Simulation summary

Calculations on ordered Hf₀.₅Ti₀.₅NbO₄ (#35) (+3% uniaxial strain along [001]) with PBEsol yield a longest Hf–X distance (X = first-shell neighbor) of 2.101 Å and an avg. transverse strain εT of -1.050 %.
Calculations on ordered Zn₀.₂₅Cd₀.₇₅S₀.₇₅Se₀.₂₅ (#1) (P1 order with 42% unlike pairs) with SevenNet-0+D3(BJ) (machine-learned potential) yield an E − E(Cm ordering) of -5.030 meV/atom.
Calculations on PbCdSe2 (R-3m) with r2SCAN yield an electron band mass of 0.19 mₑ.
With r²SCAN+D3(BJ), we obtain for HAlO₂ (#59) (remark: doubtful: it includes the strain energy of another functional's geometry) an energy relative to the Pnma phase of 54.10 meV/atom.
With PW91, we obtain for CsCl-type AgZn a mean density of states in a window of roughly ±0.2 eV centred on EF of 0.249 states/eV per atom and a mean magnitude of the group velocity on the Fermi surface of 14.04 10⁵ m/s.
Calculations on LiBS2 (R3m) (at 2 GPa) with PW91 yield a V/N of 14.9 A^3/atom.
With r2SCAN, we obtain for cubic Laves phase LuAl2 (Fd-3m) a mean density of states in a window of roughly ±0.2 eV centred on EF of 0.539 states/eV per atom.
Calculations on TiHfCN (#123) with PBE yield a unit-cell edge length a of 3.135 Å, a length of lattice vector c of 4.500 Å, a mass density of 9.475 g/cc and an average nearest-neighbor distance of 2.217 Å.
Calculations on LaNiGa₂ (#65) (+0.75% biaxial strain in the (001) plane) with PBE yield a mean density of states in a window of roughly ±0.2 eV centred on EF of 0.678 states/eV per atom.
Measurements on VO2 (P42/mnm) find a volume of 9.77 Å³/atom (diffraction). Calculations on rutile VO2 (P42/mnm) with MACE-MPA-0 (machine-learned potential) yield a V/N of 10.3 A^3/atom.
Calculations on Pt₂AgZn (#47) (-1% biaxial strain in the (100) plane) with PBEsol yield a mean density of states in a window of roughly ±0.2 eV centred on EF of 0.336 states/eV per atom, a mean magnitude of the group velocity on the Fermi surface of 8.089 10⁵ m/s, an E_strain of 2.632 meV/atom and a direction-averaged in-plane stress σip (positive for tension) of -2.886 GPa.
With PBEsol, we obtain for HfVSe₄ (#10) (+1.5% biaxial strain in the (100) plane) a largest on-site spin moment of 1.588 μB.
With PBE, we obtain for NbMn (#166) a V/N of 14.9 A^3/atom.
Calculations on Cr₂CoGa (#225) (at 3 GPa) with PBE (remark: doubtful) yield a spin polarization near EF of 67.41 %.
With PBEsol, we obtain for As₃Sb (#6) (+0.8% uniaxial strain along [001]) a theoretical E_gap of 0.00 eV.
Calculations on BaSrHgP₂ (#156) with PBEsol yield a mass density of 5.726 g/cc, an average nearest-neighbor distance of 2.868 Å, a unit-cell edge length a of 4.426 Å, a length of lattice vector c of 8.334 Å and a P-site bond distance averaged over the first neighbor shell of 2.996 Å.
With PBEsol, we obtain for ordered RuGe₀.₂₅Si₀.₇₅ (#146) (+1.5% uniaxial strain along [0001]) a unit-cell edge length a of 6.634 Å, a length of lattice vector c of 8.379 Å, a mass density of 8.755 g/cc, an average nearest-neighbor distance of 2.397 Å, a shortest Ge nearest-neighbour distance of 2.445 Å and a longest Ge–X distance (X = first-shell neighbor) of 2.953 Å.
With PET-MAD-S 1.6 (machine-learned potential), we obtain for TiPdSi₂ (#31) (+3% uniaxial strain along [100], other dimensions held) an E_strain of 8.938 meV/atom and a stress along the uniaxial loading direction (positive for tension) of 6.441 GPa.
With PBE, we obtain for Pd3Ni4 (R-3m) (spins alternating (11-20) planes) a theoretical E_gap of 0.00 eV.
Calculations on SnCuO₂ (#129) with PW91 yield a mean density of states in a window of roughly ±0.2 eV centred on EF of 0.377 states/eV per atom.
With r2SCAN, we obtain for InBiGaAlSb4 (Ama2) a mean density of states in a window of roughly ±0.4 eV centred on EF of 0.195 states/eV per atom and an E − E(I4̄ ordering) of -0.951 meV/atom.
In experiments on KNbO3 (P4mm) at ambient pressure, the volume is 12.98 Å³/atom (diffraction). Calculations on rhombohedral KNbO₃ (#160) (at 6 GPa) with r2SCAN yield a V/N of 12.5 A^3/atom.
With PBEsol, we obtain for LiAgH₂O₂ (#28) (at 6 GPa) a V/N of 8.0 A^3/atom.
Calculations on CoNiCu (#156) (+0.75% biaxial strain in the (10-10) plane) with LDA yield a magnetization M of 0.65 Bohr magnetons per atom.